{"compound": "Al1 As1 Te2 Zr2", "space_group": "P-4m2", "system": "Ga dopant on an Al site (GaAl), 1/4 substitution", "method": "rSCAN", "N(E) within ~0.4 eV of E_F [states/eV per atom]": 0.200}
{"compound": "Mo1 N1", "space_group": "P6_3/mmc", "system": "Ti dopant on a Mo site (TiMo) (site 1 of 2), 1/16 substitution", "method": "PBE", "cell parameter a [Å]": 2.857, "lattice parameter c [Å]": 11.39, "doped-site bond distance d_avg, averaged over the 6 nearest neighbours [Å]": 2.137, "relative change in mean atomic volume [%]": -0.410}
{"compound": "Co1 Pt3 Si4", "space_group": "Cm", "method": "PBEsol", "average volume per atom [A^3/atom]": 14.0}
{"compound": "MgIn3Pt4Zn4", "space_group": "Pmm2", "method": "PET-MAD-S 1.6 (machine-learned potential)", "average volume per atom [A^3/atom]": 16.7}
{"compound": "Ba1 Ca2 Sb2(11-20) slab", "space_group": "P-3m1", "system": "7.6-Å-thick slab", "method": "HSE06@PBE", "electron affinity (EA) [eV]": 2.59}
{"compound": "Hf2 N3 Ti1(10-10) slab", "space_group": "P-3m1", "system": "5.4-Å-thick slab", "method": "PBEsol", "average nearest-neighbor distance [Å]": 2.022, "slab thickness between the outermost nuclei [Å]": 4.200, "shortest interatomic distance [Å]": 1.917}
{"compound": "Zr2CN", "space_group": "P4/mmm", "system": "(110) surface, 9.3 Å film", "method": "PET-OMat-S (machine-learned potential)", "γ_surf [J m-2]": 1.28}
{"compound": "C1 Ge1 Si2(11-20) slab", "space_group": "P3m1", "system": "8.5-Å-thick slab", "method": "LDA", "vacuum work function [eV]": 4.55}
{"compound": "rhombohedral Bi(11-20) slab", "system": "13.7-Å-thick slab", "observed": "Bi (R-3m): work function 4.17 eV (contact potential)", "method": "PBEsol", "vacuum work function [eV]": 3.92}
{"compound": "Co1 Fe6 Pt1", "space_group": "P4/mmm", "system": "neutral Pt vacancy (VPt), 32-atom cell, μ_i = μ_i(pure element)", "method": "PET-OMat-S (machine-learned potential)", "formation energy E_f [eV]": 2.31}
{"compound": "Co5 O8", "space_group": "F-43m", "method": "LDA", "remark": "doubtful", "N(E) within ~0.4 eV of E_F [states/eV per atom]": 0.716, "spin polarisation in the vicinity of the Fermi level [%]": -43.15}
{"compound": "bcc Au(110) slab", "system": "9.2-Å-thick slab", "observed": "Au (fcc, (110) 1x2 reconstructed, Fm-3m): work function 5.28 eV ((110) face, UPS secondary electron cut-off)", "method": "PBEsol", "vacuum work function [eV]": 5.29}
{"compound": "CrMn2O6", "space_group": "Cmce", "system": "sheet, 2 layers", "method": "PBE+D3(BJ)", "average nearest-neighbor distance [Å]": 1.913, "z_max − z_min of the atomic positions [Å]": 6.563, "mean spacing of neighbouring layers [Å]": 4.651}
{"compound": "B20 NiSi(001) slab", "system": "9.0-Å-thick slab", "method": "WC", "remark": "doubtful: it includes the strain energy of another functional's geometry", "γ_surf [J m-2]": 1.08}
{"compound": "HfSi2", "system": "(001) film, about 9 Å thick", "method": "PBEsol", "vacuum work function [eV]": 4.39}
{"compound": "As1 Nb3 P2", "space_group": "Imm2", "method": "PET-OMat-S (machine-learned potential)", "average volume per atom [A^3/atom]": 16.7}
{"compound": "Nb2 S1 Se3", "space_group": "P3m1", "system": "neutral Nb vacancy (VNb) (next to 6 Se), 24-atom cell, μ_i = μ_i(pure element)", "method": "PBE", "remark": "doubtful: it includes the strain energy of another functional's geometry", "formation energy E_f [eV]": 4.08}
{"compound": "Hf1 O12 Pb4 Zr3", "space_group": "I4mm", "method": "PBE", "remark": "doubtful: it includes the strain energy of another functional's geometry", "mixing enthalpy with respect to P4mm PbHfO3 and P4mm PbZrO3 [meV per atom]": 1.039}
{"compound": "As2 Mo1 V1(10-10) slab", "space_group": "P-3m1", "system": "8.6-Å-thick slab", "method": "LDA", "N(E) within ~0.2 eV of E_F [states/eV per atom]": 0.969}
{"compound": "SnSi3C4", "space_group": "P3m1", "system": "As substituting for C (site 1 of 4), under -1.5% of biaxial strain in the (0001) plane (on the ordered crystal's own axes), 1 in 16", "method": "PBEsol", "energy of substitution [eV]": 3.33}
{"compound": "PtGe2", "system": "(100) film, about 12 Å thick, with Cu for the outermost Ge", "method": "rev-vdW-DF2", "vacuum work function [eV]": 4.53}
{"compound": "Ba1 Ca1 Hf1 O6 Zr1", "space_group": "I-4", "method": "LDA", "remark": "doubtful: it includes the strain energy of another functional's geometry", "formation enthalpy [eV per atom]": -3.78}
{"compound": "GeSi4C", "space_group": "P3m1", "system": "under -2% of biaxial strain in the (0001) plane (on the ordered crystal's own axes)", "method": "PBEsol", "cell parameter a [Å]": 3.540, "lattice parameter c [Å]": 9.152}
{"compound": "C5 Si4 Sn1", "space_group": "P3m1", "system": "neutral Si vacancy (VSi) (site 2 of 4), 30-atom cell, μ_i = μ_i(pure element)", "method": "PBEsol", "formation energy E_f [eV]": 7.53}